Simulation summary

Sr2HfTiO6 (I4/m) | r2SCAN (remark: doubtful: it includes the strain energy of another functional's geometry) | heat of formation -3.5 eV atom⁻¹
P2Se3, sheet, +2% uniaxial strain in its plane, at right angles to a shortest lattice vector, other dimensions held | PBEsol | me* 0.92 m₀
InSbSeTe₂, sheet, lattice parameters set to BiSbSeTe₂ values | PBE | computed minimum direct band gap 0.692 eV
LiScTe₄ (P2₁/c, #14) | HSE06 | computed minimum direct band gap 0.822 eV
T1-phase NaNbO₃, (001) in-plane biaxial strain of -3% | PBEsol | E(ε) − E(0) 19.85 meV/atom | average of the two in-plane principal stresses (tension taken as positive) -9.096 GPa
KLaHf₂O₆ (Amm2, #38) | SCAN | computed energy gap 4.0 eV
RbMn₂VO₇ (P2/c, #13) | PBE+U | mean atomic volume 13 Å³ per atom
GaAlNAs (P3m1, #156), lattice parameters set to GaAlNP values | HSE06 | computed energy gap 0.0 eV
rutile TiO₂ (P4₂/mnm, #136), (110) in-plane biaxial strain of +1.5% | vdW-DF2 | mean atomic volume 11 Å³ per atom; vs measured: unstrained TiO2 (P42/mnm): volume 10.41 Å³/atom (diffraction)
PtCoAl2 (Fm-3m) | SevenNet-0 (machine-learned potential) | lowest optical-branch frequency at the BZ center (negative for an imaginary mode) 65.42 cm^-1
Re₃B (Cmcm, #63), pressurized to 3 GPa | r2SCAN | DOS within ~0.2 eV of EF 0.522 states/eV per atom
NaBaCeSbO₆ (F4̄3m, #216), -0.5% uniaxial strain parallel to [111] | SevenNet-l3i5+D3(BJ) (machine-learned potential) | mean atomic volume 15 Å³ per atom